With PBEsol, we obtain for As1 Fe6 Ge1 in R-3m (on the lattice of Ru6GeAs) a density of states within about 0.2 eV of the Fermi level of 0.991 states/eV per atom, a spin polarisation near the Fermi level of -46.12 % and a largest spin moment on one atom of 2.677 μB.
Calculations on orthorhombic perovskite BTO with MACE-MPA-0 (machine-learned potential) yield an energy relative to the R3m structure of 0.91 meV/atom.
Measurements on InP (F-43m) find a volume of 25.41 Å³/atom (diffraction). With r2SCAN+D3(BJ)+SOC, we obtain for indium(III) phosphide in R-3m a volume of 26 Å³/atom.
With SevenNet-l3i5 (machine-learned potential), we obtain for ordered ZnSe0.5Te0.5 in P3m1 a shear modulus (Hill average) of 19.97 GPa, a Young's modulus (Hill average) of 52.84 GPa, an elastic constant C11 of 76.68 GPa, an elastic constant C12 of 41.24 GPa, an elastic constant C13 of 29.25 GPa and an elastic constant C33 of 94.73 GPa.